monoclinic ordered W0.25Mo0.75S1.5Se0.5 (Pm) by PBE+D3(BJ) -> volume 17.9 Å³/atom
hexagonal GdRh5 (P6/mmm), keeping the GdCo5 lattice by PBE+U -> density of states within about 0.2 eV of the Fermi level 0.864 states/eV per atom, spin polarisation near the Fermi level 1.66 %
WMo2ReSe8 (Pmm2) by optB86b-vdW (remark: doubtful: it includes the strain energy of another functional's geometry) -> formation energy -0.51 eV/atom
orthorhombic YAl3N4 (Cmmm) by DFT-PBE -> lattice constant a 6.141 Å, lattice constant b 8.571 Å, lattice constant c 3.081 Å, density 4.626 g/cm³, mean distance to the nearest neighbour 2.093 Å, shortest distance from Al to its first shell of neighbours 2.012 Å
NiSi (Pmmn) by MACE-MPA-0 (machine-learned potential) (remark: doubtful: it relaxed to a cell whose proportions differ from the given one's by over 8%) -> bulk modulus 182 GPa; vs measured: bulk modulus 162 GPa (powder, 300 K, diamond anvil cell XRD to 44 GPa)
CdHg3Te4 (Cm) by DFT-PBE -> calculated band gap 0.00 eV
monoclinic ordered TiSi0.5Ge0.5 (P2/m) by DFT-PBE -> volume 15.6 Å³/atom
monoclinic Ge3Si3C (Cm), under uniaxial strain of -2% in the [001] direction by DFT-PBEsol -> volume 17.9 Å³/atom
hexagonal Mg7Ti (P-6m2), (0001) plane strained biaxially by +1.5% by DFT-PBE -> net magnetic moment 0.18 μB/atom
ScBiO2Te (I4mm), -3% biaxial strain in the (110) plane, other dimensions held by DFT-PBEsol -> lowest optical phonon at the zone centre (negative if imaginary) 72.76 cm⁻¹
trigonal ordered Mg0.25Cd0.25Zn0.5S (P3m1), (0001) plane strained biaxially by +2% by DFT-HSE06 -> calculated smallest direct gap 2.637 eV
Mn9InGa2 (P-62m), -1% biaxial strain in the (0001) plane by DFT-PBEsol (remark: doubtful) -> density of states within about 0.4 eV of the Fermi level 1.074 states/eV per atom, spin polarisation near the Fermi level -12.98 %, largest spin moment on one atom 0.955 μB, energy relative to the unstrained cell 2.954 meV/atom, mean in-plane stress, positive in tension -4.277 GPa
hexagonal NbFe6Si6 (P6/mmm) by vdW-DF-cx (remark: doubtful: it includes the strain energy of another functional's geometry) -> formation energy -0.48 eV/atom
orthorhombic WNbO4 (Cmmm), under uniaxial strain of -1% in the [010] direction by DFT-PBEsol -> volume 11.2 Å³/atom
WMoN2 (P63/mmc), -1.5% uniaxial strain along [0001] by PET-OMat-S (machine-learned potential) -> volume 10.1 Å³/atom
tetragonal Ba3HfTi2O9 (P4mm), (001) plane strained biaxially by -2.4% by DFT-PBE -> strain normal to the (001) plane 4.915 %